r2SCAN+rVV10 gives ScGeSbS4 in R3m, no. 160 a directionally averaged hole effective mass (harmonic mean) of 0.687 m_0.
HISS gives TiRuFeGe in F-43m a volume per atom of 12.6 Å³ per atom.
DFT-PBEsol predicts that Pb3Cd2S3Te2 in R3m has a calculated lowest direct bandgap of 0.786 eV.
SG4 predicts that Sc2InGaO6 in P-3m1 (-2% uniaxial strain along [0001]) (remark: without LO-TO splitting) has a maximum zone-center phonon frequency (no LO-TO splitting) of 655 cm⁻¹.
HSEsol predicts that Ba2V3O9 in P21, no. 4 ([001] axis strained uniaxially by +1.5%) has a volume per atom of 14.6 Å³ per atom. Measurements on unstrained Ba2V3O9 (P21) find a volume of 14.70 Å³/atom (diffraction).
DFT (LDA) gives In2CO in R-3m a DOS within ~0.2 eV of E_F of 0.140 states/eV per atom.
GFN1-xTB (tight binding) gives AlGaP2 in P-4m2 (4 + 4 superlattice) a volume per atom of 21.9 Å³ per atom.
optB88-vdW predicts that PdF3 (palladium(II,IV) fluoride) in R-3c, no. 167 has a DOS within ~0.2 eV of E_F of 0.745 states/eV per atom.